body-centered cubic W was studied in DFT-PBE, where its lattice parameter a equals 3.185 Å, its mass density equals 18.89 g/cm3 and its nearest-neighbor distance averaged over all atoms equals 2.759 Å. As measured, W (Im-3m) has a = 3.17 Å (bcc) and a density of 19.2 g/cm³ (fibre).
hexagonal Ba2CuTe3 (space group P-6) (under an applied pressure of 4 GPa) was studied in DFT-PBEsol, where its lattice parameter a equals 7.748 Å, its lattice parameter c equals 4.677 Å, its mass density equals 4.924 g/cm3, its nearest-neighbor distance averaged over all atoms equals 2.684 Å, its shortest Cu–neighbor distance in the first coordination shell equals 2.415 Å and its distance from Cu to its farthest first-shell neighbor equals 2.415 Å.
Within DFT-r2SCAN, orthorhombic HfO2 (space group Pca2_1) (under an applied pressure of 7.5 GPa) is found to have a lattice parameter a of 5.171 Å, a lattice parameter b of 4.962 Å, a lattice parameter c of 4.980 Å, a mass density of 10.94 g/cm3, a nearest-neighbor distance averaged over all atoms of 2.039 Å and a shortest O–neighbor distance in the first coordination shell of 2.011 Å. In the lab, HfO2 (phase not stated) at ambient pressure shows a density of 10.01 g/cm³.
monoclinic SnGeSiN4 (space group P2_1/m) ((001) in-plane biaxial strain of -3%) was studied in DFT (LDA), where its lattice parameter a equals 7.846 Å, its lattice parameter b equals 3.008 Å, its lattice parameter c equals 8.312 Å, its mass density equals 5.292 g/cm3, its nearest-neighbor distance averaged over all atoms equals 1.784 Å and its shortest Sn–neighbor distance in the first coordination shell equals 1.968 Å.
rhombohedral HfWTi3C5 (space group R3m) ((0001) in-plane biaxial strain of -1%) was studied in DFT-PBE, where its lattice parameter a equals 3.083 Å, its lattice parameter c equals 38.42 Å, its mass density equals 8.914 g/cm3, its nearest-neighbor distance averaged over all atoms equals 2.180 Å, its shortest C–neighbor distance in the first coordination shell equals 2.165 Å and its distance from C to its farthest first-shell neighbor equals 2.281 Å.
monoclinic Pd2Ni2SiGe3 (space group Pm) ((001) in-plane biaxial strain of -2%) was studied in DFT-PBE, where its lattice parameter a equals 5.529 Å, its lattice parameter b equals 3.402 Å, its lattice parameter c equals 6.194 Å, its mass density equals 8.214 g/cm3, its nearest-neighbor distance averaged over all atoms equals 2.387 Å and its shortest Ni–neighbor distance in the first coordination shell equals 2.276 Å.
trigonal Al2PAs (space group P3m1) (under an applied pressure of 0.5 GPa) was studied in DFT-PBE, where its lattice parameter a equals 3.955 Å, its lattice parameter c equals 13.00 Å, its mass density equals 3.015 g/cm3, its nearest-neighbor distance averaged over all atoms equals 2.412 Å, its shortest P–neighbor distance in the first coordination shell equals 2.388 Å and its distance from P to its farthest first-shell neighbor equals 2.407 Å.
orthorhombic Sr2HfTiO6 (space group Pmm2) ((010) in-plane biaxial strain of +3%) was studied in DFT-r2SCAN, where its lattice parameter a equals 4.147 Å, its lattice parameter b equals 7.837 Å, its lattice parameter c equals 4.179 Å, its mass density equals 6.084 g/cm3, its nearest-neighbor distance averaged over all atoms equals 2.100 Å and its shortest Ti–neighbor distance in the first coordination shell equals 1.814 Å.
Within DFT-PBEsol, PdNiGeSi (space group Pm) (+2.4% uniaxial strain along [100]) is found to have a lattice parameter a of 5.590 Å, a lattice parameter b of 3.313 Å, a lattice parameter c of 5.961 Å, a mass density of 7.996 g/cm3, a nearest-neighbor distance averaged over all atoms of 2.360 Å and a shortest Ge–neighbor distance in the first coordination shell of 2.396 Å.
monoclinic CaFeSi2O6 (space group C2/c) was studied in DFT-r2SCAN, where its lattice parameter a equals 9.865 Å, its lattice parameter b equals 8.983 Å, its lattice parameter c equals 5.230 Å, its mass density equals 3.668 g/cm3, its nearest-neighbor distance averaged over all atoms equals 1.735 Å and its angle between the a and c axes of the conventional cell equals 104.2 degrees. Experimentally, it has a = 9.845, b = 9.029, c = 5.245 Å (single crystal, 298 K, single-crystal X-ray diffraction, on the paper's own axes) and a density of 3.5 g/cm³ (hedenbergite).
Within DFT-PBEsol, 3R-ScCuO2 (under an applied pressure of 6 GPa) is found to have a lattice parameter a of 3.151 Å, a lattice parameter c of 16.91 Å, a mass density of 4.813 g/cm3, a nearest-neighbor distance averaged over all atoms of 1.872 Å, a shortest Cu–neighbor distance in the first coordination shell of 1.801 Å and a distance from Cu to its farthest first-shell neighbor of 1.801 Å. When ScCuO2 (3-layer polytype, R-3m) at ambient pressure is measured, a = 3.216, c = 17.089 Å (diffraction).
Within PBE+U, hexagonal EuCo3Ga2 (space group P6/mmm) is found to have a lattice parameter a of 9.151 Å and a lattice parameter c of 3.885 Å.